* Ba2Mg3GaGe4 (P-4m2): r²SCAN stiffness coefficient c66 23.5 GPa
* V2CrPd (P4/mmm): r²SCAN B/G ratio 2.93
* Ba4AgI5 (Immm): r2SCAN+rVV10 average volume per atom 46.5 Å³ per atom
* MnPdF6 (R-3): r2SCAN+U electron effective mass in the ab plane 8.0 m0, electron effective mass along c 5.9 m0
* TaNb5Sn2 (P-4m2): r²SCAN energy of the lowest-lying plasmon 18.90 eV, hyperbolic window width 0.00 eV
* SrMg3(CO3)4 (R32), temp. 300 K: r²SCAN lattice thermal conductivity along the a axis within a single 100 nm grain 3.5 W/(m·K), κL along b in a single 100 nm grain 3.5 W/(m·K), intragranular κ_lat along the c axis (grain size 100 nm) 3.3 W/(m·K)
* CsCdP3O9 (Pnma), at 300 K: r²SCAN median mean free path of heat carriers 13 nm, median τ of heat-carrying phonons 4.8 ps
* CuHg2GaTe4 (I-42m): GW (G0W0 from HSE06) calculated minimum direct band gap 0.75 eV
* Cu6CrO8 (Pm-3), temp. 600 K: r2SCAN+U frequency below which phonons contribute 50% of κL in 100 nm grains 77 cm⁻¹, frequency below which phonons contribute 90% of κL in 100 nm grains 240 cm⁻¹
* β-Ag2MoO4, structure relaxed at the r²SCAN level: G0W0 from r2SCAN calculated minimum direct band gap 3.92 eV [lab value: optical gap 3.38 eV (the highest of five samples, the lowest being 3.30 eV, at an unstated temperature, by diffuse reflectance, on a powder)]
* CaVOS2 (C2/m): r²SCAN magnetization M 0.10 μB/atom
* Sr5Bi2Te2S6 (P-3m1): r2SCAN+rVV10 and r2SCAN polaron mass for holes 4.0 m0
* NiSi (001) on In2O3 (100): r2SCAN+rVV10 interface dipole potential step ΔV -0.86 eV
* antifluorite Li2O, Cu at an interstitial site, defect formation energy minimized over growth conditions: r2SCAN with HSE06 band edges (remark: further charges may be stable) formation energy (charge +3, Fermi level at VBM) 0.13 eV, formation energy (charge +2, Fermi level at VBM) -0.27 eV, formation energy (charge +1, Fermi level at VBM) 0.91 eV
* Y4IrIn3 (P4/mmm): r²SCAN Ir-site Vzz 7.50 ×10²¹ V/m², EFG asymmetry (Ir) 0.00, absolute value of the nuclear quadrupole coupling constant of iridium 148 MHz, highest-frequency Ir NQR line 74.0 MHz
* La2CuGaSe5 (Cmc21), Cu on Ga's site: r2SCAN+rVV10 with HSE06 band edges (remark: further charges may be stable) dFC (electron capture, initial charge state -1) 0.19 eV, mean energy of the phonons coupled to electron capture by a center of charge -1 19 meV, Huang–Rhys factor (lower bound) for electron capture in the -1 charge state 9.9, classical energy barrier to non-radiative electron capture by the defect in charge state -1 0.27 eV, vertical emission energy for radiative electron capture by the -1 state 0.46 eV, 300 K emission peak width (FWHM) for capture of a CBM electron by the -1 charge state 0.24 eV